{"formula": "Zr3S2Se4", "sg": "R3, #146", "xc": "DFT (LDA)", "me* [m₀]": 0.51}
{"formula": "CuInS2 (copper indium disulfide)", "sg": "P3m1, #156", "experiment": "CuInS2 (I-42d): formation enthalpy -222 kJ/mol (give or take 0.034, from 902 to 1,110 K, by Knudsen-cell mass spectrometry)", "xc": "AM05", "remark": "doubtful: it includes the strain energy of another functional's geometry", "formation energy [eV/atom]": -0.37}
{"formula": "BaCuAgSnGe", "sg": "Imm2, #44", "xc": "DFT-PBEsol", "remark": "without LO-TO splitting", "highest optical phonon frequency at Γ [cm^-1]": 195}
{"formula": "Y3GaAlN5", "sg": "R3m, #160", "xc": "DFT-PBEsol", "mean atomic volume [Å³/atom]": 15.0}
{"formula": "La2CuGaAl6", "sg": "P4mm, #99", "xc": "PET-OMat-S (machine-learned potential)", "arithmetic mean of the Voigt and Reuss shear moduli [GPa]": 44.13, "VRH-averaged elastic modulus E [GPa]": 110.6, "elastic stiffness coefficient c11 [GPa]": 125.8, "elastic stiffness coefficient c12 [GPa]": 37.56, "elastic stiffness coefficient c13 [GPa]": 57.90, "elastic stiffness coefficient c33 [GPa]": 113.8}
{"formula": "Au2Al", "sg": "Cmmm, #65", "xc": "DFT-r2SCAN", "mean atomic volume [Å³/atom]": 16.5}
{"formula": "NbW", "sg": "Amm2, #38", "xc": "DFT-r2SCAN", "theoretical density [g/cm³]": 13.71, "mean nearest-neighbor separation [Å]": 2.778, "lattice parameter a [Å]": 4.553, "cell length b [Å]": 6.446, "cell length c [Å]": 9.135, "mean distance between the niobium site and the 14 closest atoms [Å]": 2.979}
{"formula": "Cs2KInI4", "sg": "P2/m, #10", "xc": "WC+SOC", "calculated Eg (direct) [eV]": 2.793}
{"formula": "WPtRh", "sg": "I4mm, #107", "xc": "optB86b-vdW", "mean atomic volume [Å³/atom]": 15.0}
{"formula": "Cs2H2S", "sg": "I4/mmm, #139", "xc": "DFT-HSE06", "formation energy [eV/atom]": -0.65}
{"formula": "SnSi6C7", "sg": "I-4m2", "xc": "mBJ", "me* [m₀]": 0.33}
{"formula": "AlSe (aluminium monoselenide)", "sg": "R3m, #160", "xc": "RS-DDH", "calculated Eg (direct) [eV]": 3.055}
{"formula": "ordered BaSrTiTe3.5Se0.5", "sg": "P1, #1", "case": "at 2 GPa", "xc": "r2SCANh", "calculated band gap [eV]": 1.54}
{"formula": "La3Tl3S3TeSe2", "sg": "Cm, #8", "case": "shear strain of +3.6% between the [100] and [010] directions", "xc": "DD-r2SCANH", "calculated Eg (direct) [eV]": 2.834}
{"formula": "α-silver gallate", "experiment": "AgGaO2 (Pna21): volume 13.59 Å³/atom (293 K, diffraction)", "xc": "DFT-HSE06", "mean atomic volume [Å³/atom]": 12.0}
{"formula": "B2PSb", "sg": "R3m", "xc": "DD-r2SCANH", "calculated band gap [eV]": 0.92}
{"formula": "In4N2PSb", "sg": "P3m1, #156", "case": "under biaxial strain of -1% in the (0001) plane", "xc": "GAM", "remark": "without LO-TO splitting", "highest optical phonon frequency at Γ [cm^-1]": 467}
{"formula": "CaO2 (calcium dioxide)", "sg": "Pna21, #33", "case": "under biaxial strain of -1% in the (001) plane", "xc": "vdW-DF-cx", "mean atomic volume [Å³/atom]": 12.2}
{"formula": "TeO3 (tellurium(VI) oxide)", "sg": "R-3c, #167", "case": "under biaxial strain of -4.5% in the (11-20) plane", "xc": "r2SCAN+D3(BJ)", "remark": "without LO-TO splitting", "highest optical phonon frequency at Γ [cm^-1]": 907}
{"formula": "BaGaGe", "sg": "P-6m2, #187", "case": "keeping the BaAuGe lattice", "xc": "SCAN", "mean density of states in a window of roughly ±0.2 eV centred on EF [states/eV per atom]": 0.487, "Fermi velocity averaged over the Fermi surface [10⁵ m/s]": 5.633}
{"formula": "HfNb2Mo3", "sg": "P4/mmm, #123", "xc": "rev-vdW-DF2", "mean density of states in a window of roughly ±0.2 eV centred on EF [states/eV per atom]": 1.052}
{"formula": "TiSiO4 (titanium orthosilicate)", "sg": "I-4, #82", "case": "under biaxial strain of +2% in the (001) plane", "xc": "SevenNet-0 (machine-learned potential)", "energy relative to the unstrained structure [meV per atom]": 4.164, "average in-plane stress (σxx + σyy)/2 (tensile > 0) [GPa]": 1.603}
{"formula": "Rb2TaSBr5", "sg": "I4mm, #107", "xc": "DFT-PBEsol", "formation energy [eV/atom]": -1.44}
{"formula": "ZrRu4Si3", "sg": "P4/mmm, #123", "xc": "r2SCAN+rVV10", "mean density of states in a window of roughly ±0.2 eV centred on EF [states/eV per atom]": 0.195}